DFT results

MACE-MPA-0 (machine-learned potential) gives Sc6O in P-31m (at 0.5 GPa) (remark: without LO-TO splitting) an ω_max(Γ) of 379 cm⁻¹.

DFT-PBEsol predicts that orthorhombic tantalum pentoxide in Cmmm, orthorhombic (relaxed from Cmmm) (remark: without LO-TO splitting) has an ω_max(Γ) of 849 cm⁻¹.

DFT-PBEsol gives epsilon-iron (biaxially strained by +0.75% in the (11-20) plane) (remark: without LO-TO splitting) an ω_max(Γ) of 327 cm⁻¹.

r2SCAN+D3(BJ) gives Bi2OS2 in Ibam (+3% shear strain between [100] and [001]) (remark: without LO-TO splitting) an ω_max(Γ) of 452 cm⁻¹.

DFT-PBEsol predicts that Pd2NiSi6 in P-3m1 (remark: without LO-TO splitting) has an ω_max(Γ) of 340 cm⁻¹.

hybrid DFT (HSE06) predicts that rhombohedral PtFrF6 in R-3m, rhombohedral (biaxially strained by +2% in the (0001) plane) (remark: doubtful: the cell isn't fully relaxed; without LO-TO splitting) has an ω_max(Γ) of 646 cm⁻¹.

r2SCAN+D3(BJ) predicts that orthorhombic SbNS2Cl6 in Immm, orthorhombic (under an applied pressure of 1 GPa) (remark: without LO-TO splitting) has an ω_max(Γ) of 1554 cm⁻¹.

DFT-PBEsol gives 4H-silicon carbide (remark: without LO-TO splitting) an ω_max(Γ) of 906 cm⁻¹. In experiments on SiC (3-layer polytype, F-43m), the highest zone-centre phonon is 795 cm⁻¹ (Raman).

DFT-PBEsol gives GaGeO3 in P-31m (-2.4% uniaxial strain along [11-20]) (remark: without LO-TO splitting) an ω_max(Γ) of 777 cm⁻¹.

PET-OMat-S (machine-learned potential) gives orthorhombic Al3Ga5Sb4As4 in Amm2, orthorhombic (ε_[100] = -3%, uniaxial) (remark: without LO-TO splitting) an ω_max(Γ) of 340 cm⁻¹.

DFT (LDA) gives tetragonal In2SeBr4 in I4/mmm, tetragonal (remark: without LO-TO splitting) an ω_max(Γ) of 175 cm⁻¹.

DFT-PBEsol gives tetragonal RhW4 in I4/m, tetragonal (remark: without LO-TO splitting) an ω_max(Γ) of 195 cm⁻¹.

DFT-PBEsol predicts that KCdP in P63/mmc (remark: without LO-TO splitting) has an ω_max(Γ) of 280 cm⁻¹.

DFT-PBEsol predicts that orthorhombic ZnHg2SSe2 in Imm2, orthorhombic (remark: without LO-TO splitting) has an ω_max(Γ) of 261 cm⁻¹.

HSE06+D3(BJ) predicts that trigonal Pt2S3Te in P3m1, trigonal ((0001)-plane biaxial strain: +3%, cell clamped out of plane) (remark: doubtful: it relaxed to a cell whose proportions differ from the given one's by over 8%; without LO-TO splitting) has an ω_max(Γ) of 330 cm⁻¹.

HISS+SOC predicts that chalcopyrite copper gallium telluride (ε_[100] = +1%, uniaxial) (remark: without LO-TO splitting) has an ω_max(Γ) of 215 cm⁻¹.